Simulation summary

DFT (r2SCAN) predicts that AgSc2CSn (P4/mmm) has a volume of 18.1 Å³/atom.
vdW-DF3-opt2 predicts that C₁₆H₂₀S₂ (P-1) (at 1 GPa) has a volume of 8.4 Å³/atom.
DFT (PBEsol) gives the beryllium lead sulfide BePb₄S₅ (R-3m) a volume of 22.7 Å³/atom.
DFT (r2SCAN) gives the barium tantalum chromium oxide Ba₃Ta₂CrO₉ (P-3m1) (under uniaxial strain of +1% in the [0001] direction) a volume of 13.4 Å³/atom.
DFT (PBEsol) predicts that the sodium calcium lanthanum bromide NaCaLaBr₆ (P3) has a volume of 27.2 Å³/atom.
LAK predicts that antifluorite Mg₂Ge has a volume of 21.8 Å³/atom.
r2SCAN+SOC gives In2PSb (P3m1) a volume of 30.3 Å³/atom.
hybrid DFT (HSE06) gives the Nb-Ti compound Nb₆Ti₇ (R-3m) (remark: doubtful: it relaxed to a cell whose proportions differ from the given one's by over 8%) a volume of 17.6 Å³/atom.
DFT (PBEsol) gives zinc-blende MgS a volume of 22.5 Å³/atom. As measured, MgS (Fm-3m) has a volume of 17.61 Å³/atom (diffraction).
SevenNet-0 (machine-learned potential) gives Ga6PAs5 (C2) (+2% uniaxial strain along [100]) a volume of 23.4 Å³/atom.
rVV10 gives the zirconium titanium vanadium sulfide ZrTiVS₆ (Cm) a volume of 20.2 Å³/atom.
DFT (PBEsol) predicts that In₄NP₂As (Pmm2) has a volume of 23.1 Å³/atom.